Calculations on YZn2SbO6 (R3) with HSE yield a calculated E$_g$ of 4.3 eV. With r2SCANh, we obtain for trigonal Hg$_2$Zn$_2$S$_3$Te (#156) (remark: doubtful: the run may have ended in a false, metastable or unconverged electronic or spin state) a calculated E$_g$ of 0.3 eV. Calculations on orthorhombic MgSiN$_2$ (-1.2% uniaxial strain along [100]) with HSE yield a calculated E$_g$ of 5.6 eV. Experimentally, unstrained MgSiN2 (wurtzite-type superstructure, orthorhombic, Pna21) has a band gap of 5.6 eV (powder, X-ray absorption and emission spectroscopy). Calculations on trigonal Hf$_2$TiS$_2$Se$_4$ (#156) with r2SCAN+rVV10 (remark: doubtful: the gap is so narrow that the bands may be crossed or inverted) yield a calculated E$_g$ of 0.1 eV.